DFT results

compound; symmetry; system; theory; remark; atomic volume [Å³ per atom]; experimental value
Pb4S2SeTe; R3m, #160; -; MACE-MPA-0 (machine-learned potential); -; 30; -
intermetallic LaAg3Al2; P6/mmm, #191; -; PET-OMat-S (machine-learned potential); -; 21; volume 20.21 Å³/atom (diffraction)
intermetallic NbW; Cmmm, #65; -; r²SCAN+D3(BJ); -; 17; -
platinum rhodium boride PtRhB2; I-4m2, #119; -; r2SCAN; -; 13; -
magnesium nickel nitride Mg2NiN2; C2/m, #12; -; vdW-DF-cx; doubtful: it relaxed to a cell whose proportions differ from the given one's by over 8%; 12; -
lithium strontium silver oxide LiSr2AgO4; P4/mmm, #123; -; HSE06; -; 14; -
tantalum oxide Ta2O5; Pmmn, #59; at 10 GPa; PBEsol; -; 13; Ta2O5 (Pmmm) at ambient pressure: volume 12.73 Å³/atom (diffraction)
Al5B2P2As5; R3m, #160; -; PET-MAD-S 1.6 (machine-learned potential); -; 20; -